Calculated properties

GW (G0W0@r²SCAN) run on ZnBeSiO4 [R3], start: r²SCAN finished: theoretical band gap E_g = 7.4 eV
r²SCAN+rVV10 run on BeAu2O4 [I41/a] finished: total magnetic moment per atom = 0.0 μ_B/atom
r2SCAN run on orthorhombic MnCoSi finished: cell volume per atom = 12 Å³ per atom [measured: volume 12.34 Å³/atom (diffraction)]
r2SCAN run on TiTa3Hg [P4/nmm] finished: G = 49 GPa, elastic modulus (E) = 132 GPa
r2SCAN run on TiNb3Al8 [P4mm] finished: enthalpy of formation = -0.4 eV atom⁻¹
r2SCAN run on β-niobium subnitride(10-10) [P-31m] finished: WF = 3.2 eV
rev-vdW-DF2 run on MoTeSe [P31c] finished: theoretical band gap E_g = 0.9 eV
r2SCAN run on Mg2FeIr2 [P4/nmm] finished: mass density = 10.91 g/cm3, signed distance to the hull of all other phases (positive above) = 58 meV/atom, cohesive energy E_c = 4.74 eV atom⁻¹, electronic density of states at the Fermi level N(E_F) = 0.43 per eV per atom
r2SCAN run on gallium monosulfide [C2/m] finished: total magnetic moment per atom = 0.0 μ_B/atom
r2SCAN run on Ni5B3(1 0 5) [I4/mcm], without spin polarization finished: surface energy per unit area = 2.4 J m-2
r2SCAN run on TbInSe2 [R-3m] (remark: 4f levels left out) finished: theoretical band gap E_g = 1.0 eV
r²SCAN+D3 run on Li2ZrSnS4 [P2/c] finished: mass density = 3.74 g/cm3, signed distance to the hull of all other phases (positive above) = 55 meV/atom